Calculated properties

Task: estimate the HSEsol result for Ba<sub>4</sub>PBiO (I4mm) ([100]–[001] shear strain: +0.75%).
Answer: theoretical bandgap energy 1.03 eV

Q: What does HSE06 give for cadmium cyanamide (CdCN<sub>2</sub>) (I-42d) (+0.75% (100) biaxial strain)?
A: The theoretical bandgap energy is 3.78 eV.

Task: estimate the HSE06 result for TiSn<sub>2</sub>O<sub>4</sub> (P4<sub>2</sub>/mbc).
Answer: theoretical bandgap energy 2.06 eV
Measurements on TiSn2O4 (P42/mbc) find an optical gap of 1.5 eV (roughly, the onset of the photovoltage, at an unstated temperature, by surface photovoltage spectroscopy, on a powder).

Task: estimate the HSE06 result for Ga<sub>4</sub>SrO<sub>7</sub> (C2/c).
Answer: theoretical bandgap energy 4.37 eV